Calculated properties

Crystal, Space group, System, lab value, Method, Remark, Result
Hg2Cd4Se3Te3, "P3m1, trigonal", -, -, DFT-PBEsol, -, lowest optical phonon frequency at Γ (imaginary shown as negative) 18.00 cm^-1
MnCoPt2, Pmmm, -, -, PET-OMat-S (machine-learned potential), -, formation energy -0.23 eV/atom
GaSn, "Pm-3m, cubic", -, -, DFT-PBE, -, volume 23.7 Å^3/atom
GeSi2, "P-3m1, trigonal", "uniaxially strained by +2.4% along [1-100], zero transverse strain", -, GFN1-xTB (tight binding), -, conduction-band effective mass 0.32 m_0
face-centered cubic Pt, -, -, bulk modulus 278.3 GPa (fcc), DFT-PBEsol, -, K0 283 GPa
ordered NiGa0.25Al1.75, "R3m, rhombohedral", -, -, DFT-PBEsol, -, formation energy -0.44 eV/atom
marcasite-type OsP2, -, "uniaxially strained by +1.6% along [010], zero transverse strain", -, DFT-PBE, doubtful, static dielectric constant κ 30.6
NaCaAsO4, Pnma, -, "volume 14.32 Å³/atom (173 K, diffraction)", DFT-PBE, -, volume 14.8 Å^3/atom
InGa5Sb2As4, "Pm, monoclinic", -, -, PET-OMAD-S (machine-learned potential), -, formation energy -0.20 eV/atom
MoP, "P-6m2, hexagonal", P = 5 GPa, -, DFT (LDA), -, DOS within ~0.2 eV of EF 0.358 states/eV per atom; avg. Fermi velocity vF 6.659 10⁵ m/s
BaTiO3, "Amm2, orthorhombic", (001)-plane biaxial strain: +2.4%, unstrained BaTiO3 (Amm2): volume 12.87 Å³/atom (diffraction), PET-MAD-S 1.6 (machine-learned potential), -, volume 13.5 Å^3/atom
TaNbS2F4, "P4/mmm, tetragonal", -, -, revPBE, -, calculated energy gap 0.00 eV